{"compound": "SrRhAs", "space_group": "P6_3/mmc", "method": "PBEsol", "remark": "without LO-TO splitting", "highest Γ-point phonon frequency [cm-1]": 243}
{"compound": "HfZr3MoC5", "space_group": "R3m", "system": "O_C center (site 3 of 5), site fraction 1/15", "method": "BEEF-vdW", "remark": "doubtful: it includes the strain energy of another functional's geometry", "substitutional energy [eV]": -4.20}
{"compound": "Ti3Mo2Pt(110) surface", "space_group": "P4/mmm", "system": "8.9 Å thick film", "method": "HSE06", "remark": "doubtful: it includes the strain energy of another functional's geometry", "surface energy per unit area [J/m²]": 2.29}
{"compound": "La2Ir3CuP4", "space_group": "P-4m2", "system": "B_i^{0} center, pure-element reservoirs, 30-atom supercell", "method": "r2SCAN", "E_form [eV]": 1.20}
{"compound": "Ti3NbRu4(110) surface", "space_group": "P4/mmm", "system": "10.8 Å thick film", "method": "PET-MAD-S 1.6 (machine-learned potential)", "surface energy per unit area [J/m²]": 2.59}
{"compound": "InAl2P2As", "space_group": "P63mc", "system": "S substituting for As, 1 in 8", "method": "SCAN+rVV10", "remark": "doubtful: it includes the strain energy of another functional's geometry", "substitutional energy [eV]": -0.26}
{"compound": "YbVO4(100) surface", "space_group": "I4_1/amd", "system": "7.0 Å thick film", "method": "LDA", "remark": "doubtful: it includes the strain energy of another functional's geometry", "surface energy per unit area [J/m²]": 0.68}
{"compound": "Ag2Cu2In", "space_group": "R-3m", "system": "(10-11) surface, 10.0 Å film", "method": "PBEsol", "calculated band gap [eV]": 0.00}
{"compound": "InGaAl8As8Sb2", "space_group": "Pm", "method": "LDA", "calculated band gap [eV]": 0.36}
{"compound": "CdPbAsP(010) surface", "space_group": "Cc", "system": "8.6 Å thick film", "method": "WC", "electron affinity (EA) [eV]": 4.44}
{"compound": "CdI2", "space_group": "R-3m", "system": "2D sheet, 3 ML", "method": "HSE06+D3", "calculated minimum vertical band gap [eV]": 3.541, "experimental value": "CdI2 (P63mc): smallest direct gap = 3.8 eV (at an unstated temperature, by optical reflectivity, on a single crystal)"}
{"compound": "PtPd3", "space_group": "P-6m2", "system": "Ir_Pt center, site fraction 1/9", "method": "HSE06", "remark": "doubtful: it includes the strain energy of another functional's geometry", "substitutional energy [eV]": 0.46}